First-principles data

We ran r2SCAN on BaCN2 in R-3c (remark: has imaginary modes; without LO-TO splitting) and found that its maximum zone-center phonon frequency (no LO-TO splitting) is 2036 1/cm. When BaCN2 (tetragonal, I4/mcm) is measured, the highest zone-centre phonon is 1960 cm⁻¹ (powder, FT-IR).